First-principles data

Formula; Symmetry; Case; experimental value; Functional; Remark; Result
nickel oxide (100)/lead selenide (100) interface; -; -; -; r2SCAN+rVV10 with HSE06 band edges; this method missed its lab check; CBM of the film relative to the substrate 3.42 eV
AlCuMn; P4/nmm, no. 129; -; -; r2SCAN; With all its spins parallel, the crystal lies 31 meV per spin above this order in r2SCAN, which is far more than in the model. So its spins don't follow the model, and none of these values can be relied on; ΘCW -705 K
PtPd3; Cmmm, no. 65; -; -; r2SCAN + spin-orbit coupling; -; "MAE/V 0.59 MJ/m³; magnetocrystalline anisotropy energy 0.055 meV per magnetic atom; μ₀H_K 4.2 T; hardness parameter κ 2.44; upper limit of the energy product 25 kJ/m³"
MnNiTeS; R3m, no. 160; -; -; r2SCAN+rVV10; -; "rms atomic displacement of nickel per Cartesian direction at 298 K 0.109 Å; rms atomic displacement of manganese per Cartesian direction at 298 K 0.122 Å; rms atomic displacement of tellurium per Cartesian direction at 298 K 0.110 Å; rms atomic displacement of sulfur per Cartesian direction at 298 K 0.116 Å"
RuFeNb6; I4/mmm, no. 139; -; -; r2SCAN + spin-orbit coupling; -; "m_orb(Fe) for M ∥ c 0.050 μ_B; local orbital moment on Fe for spin quantisation along the a axis 0.055 μ_B; local orbital moment on Ru for spin quantisation along the a axis 0.009 μ_B"
α-titanium nitride bromide; Pmmn, no. 59; interstitial titanium; -; DD-RSH-CAM; -; "(3+/4+) level relative to the valence band maximum 0.73 eV; (3+/4+) level's depth below the conduction band minimum 1.45 eV"
AlCr6Ge; Pm-3, no. 200; -; -; r2SCAN; The state that began with all its spins parallel has lost its moments, and lies 96 meV per spin above this order in r2SCAN, which is far less than parallel spins do in the model. So its spins don't follow the model, and none of these values can be relied on; "Néel temperature TN 580 K; maximum spin wave speed c_max 160 km/s"
Ti3O5 (trititanium pentoxide); P1, no. 1; -; -; r2SCAN; -; ΘCW 95 K
CaNi2O10P2; Fddd, no. 70; -; -; r2SCAN+U; -; "shortest O–O distance 1.26 Å; nearest-neighbour P–O distance 1.54 Å; nearest-neighbour Ni–O distance 1.97 Å; nearest-neighbour Ca–O distance 2.47 Å"
AgPd6Cr; P4/mmm, no. 123; -; -; r2SCAN + spin-orbit coupling; -; "MAE/V -0.55 MJ/m³; magnetocrystalline anisotropy energy -0.41 meV per magnetic atom"
AgGaSiSe4; I-4; V on Ga's site; -; DD-RSH-CAM; -; "(-/0) level relative to the valence band maximum 1.63 eV; (-/0) level's depth below the conduction band minimum 1.46 eV"
Rb3Ti3O20P5; Pca2_1, no. 29; at the r²SCAN equilibrium geometry; band gap 3.54 eV (orthorhombic, UV-Vis diffuse reflectance); G0W0@r2SCAN, plus r2SCAN's shift by spin-orbit coupling; -; calculated electronic band gap 5.00 eV
TbTlTe2; R-3m, no. 166; -; -; HSE06; -; a-axis Seebeck coefficient αa (undoped, T = 900 K) -16 μV K⁻¹
BaNiIrO6; P312; -; -; r2SCAN+U; -; "principal component of the electric field gradient at the iridium site 10.4 ×10²¹ V/m²; EFG asymmetry parameter η at the Ir site 0.07; unsigned quadrupole coupling constant (QCC) of Ir 205 MHz; maximum iridium nuclear quadrupole resonance (NQR) frequency 102 MHz"
ZrCuSiAs; P4/nmm; electrons; -; HSE06 + spin-orbit coupling; -; "maximum S²σ/τ at 600 K 3.6 ×10¹⁰ W/(m K² s); maximum S²σ/τ at 900 K 6.2 ×10¹⁰ W/(m K² s)"
Au2IrMg5; Pbam, no. 55; 197Au Mössbauer spectrum; -; r2SCAN; -; "gold quadrupole splitting Δ 2.15 mm/s; principal component of the electric field gradient at the gold site 20.3 ×10²¹ V/m²; EFG asymmetry parameter η at the Au site 0.11"